Computed values

## layered lithium niobite, +1% biaxial strain in the (0001) plane
GW (G0W0@PBEsol) results
computed band-gap energy: 2.35 eV

## Na2MgSn in P63/mmc, hexagonal
PBEsol+SOC results
computed band-gap energy: 0.00 eV

## RuIrO4 in Cmmm, -2.4% biaxial strain in the (010) plane
r²SCAN results
computed band-gap energy: 0.00 eV

## cubic SrTiO3 in Pm-3m, -1.5% uniaxial strain along [001]
GGA-PBEsol results
computed band-gap energy: 1.79 eV
expt.: unstrained SrTiO3 (Pm-3m): band gap = 3.2 eV (298 K)

## TaSbV2O10 in P4, tetragonal, -0.8% biaxial strain in the (001) plane
RPBE results
computed band-gap energy: 1.53 eV

## Zn6SeTe5 in P3m1, +2% uniaxial strain along [1-100], other dimensions held
vdW-DF-cx results
computed band-gap energy: 0.88 eV

## zinc metasilicate in R32, rhombohedral
PBE0@PBE results
computed band-gap energy: 6.03 eV

## LuYZrTa in Pmm2, orthorhombic, -2.25% biaxial strain in the (001) plane
r²SCAN results
computed band-gap energy: 0.00 eV

## Sr2InTaO6 in Fm-3m, cubic
GGA-PBEsol results
computed band-gap energy: 4.30 eV
expt.: Sr2InTaO6 (P21/c): band gap = 3.84 eV (powder, diffuse reflectance)

## IrWO4 in Cmmm, orthorhombic, at 5 GPa
optB86b-vdW+U results
computed band-gap energy: 0.00 eV

## InCu7O4 in P2/m, monoclinic, -1.5% biaxial strain in the (100) plane
GGA-PBE results
computed band-gap energy: 0.35 eV

## Sc6GaC2Bi in P4/mmm, +3% uniaxial strain along [001]
TPSS results
computed band-gap energy: 0.00 eV

## zincblende gallium monophosphide in F-43m, cubic
HSE results
computed band-gap energy: 2.35 eV
expt.: band gap = 2.25 eV (p-type)

## wurtzite GaSb in P63mc, -1% biaxial strain in the (0001) plane
vdW-DF-C09 results
computed band-gap energy: 0.00 eV
expt.: GaSb (P63mc): band gap = 0.84 eV (nanostructure, monochromated valence EELS onset)

## ordered Ge0.5Si2.5N4 in Pm, monoclinic, +1.6% biaxial strain in the (001) plane
HSE06@PBE results
computed band-gap energy: 5.30 eV

## NbMoB4 in Pmmm, orthorhombic
GGA-PBEsol results
computed band-gap energy: 0.00 eV

## ordered KCl0.5Br0.5 in P4/mmm, tetragonal, at 3 GPa
B3LYP results
computed band-gap energy: 6.59 eV

## W2V2S7Se in Pm, monoclinic
rev-vdW-DF2 results
computed band-gap energy: 0.00 eV

## YInN2 in R-3m, rhombohedral
GW (G0W0@PBE) results
computed band-gap energy: 2.05 eV

## Mn2AgAl in P4/mmm, tetragonal, spins alternating (110) planes
DFT-LDA results
computed band-gap energy: 0.00 eV

## MgSiN2 in R3m
r²SCAN results
computed band-gap energy: 2.14 eV
expt.: MgSiN2 (wurtzite-type superstructure, orthorhombic, Pna21): band gap = 5.6 eV (powder, X-ray absorption and emission spectroscopy)

## HfSnP2I2 in Pm, monoclinic
LDA (VWN) results
computed band-gap energy: 0.00 eV

## SnSi5Ge6 in Pmm2, orthorhombic
GLLB-SC results
computed band-gap energy: 0.45 eV

## Sn2CSe6 in C222, orthorhombic
RPBE results
computed band-gap energy: 0.00 eV